With GGA-PBE, we obtain for W2MoSi6 in C222, No. 21 a longest Si bond length in the first coordination shell of 2.698 Å.

Calculations on LaYO3 in P3m1, No. 156 ((11-20) biaxial strain, ε_∥ = -3.6%, ε_⊥ = 0) with r²SCAN yield a calculated minimum direct band gap of 4.886 eV.

Experiment gives unstrained MgGeO3 (Pbca) an optical gap of 5.68 eV (polycrystal, 295 K, diffuse reflectance). Calculations on MgGeO3 in R32, No. 155 (-1.2% biaxial strain parallel to (0001)) with GGA-PBEsol yield a calculated electronic band gap of 3.13 eV.

Calculations on Fe2Co2Ni in I4mm, No. 107 with EAM (force field) yield a cell volume per atom of 11.3 A^3/atom.

With GGA-PBEsol, we obtain for Si2GeSb4 in P21/m, No. 11 a cell volume per atom of 31.4 A^3/atom.

Calculations on ZrGe3Si2N8 in C2 (-3% biaxial strain in the (001) plane) with PET-OMAD-S (machine-learned potential) yield a cell volume per atom of 10.7 A^3/atom.

Calculations on ZrHfO4 in P21212, No. 18 with SevenNet-l3i5 (machine-learned potential) yield a ΔE_f of -3.43 eV/atom.

With GGA-PBEsol, we obtain for In3P2As in Imm2, No. 44 a cell volume per atom of 26.3 A^3/atom.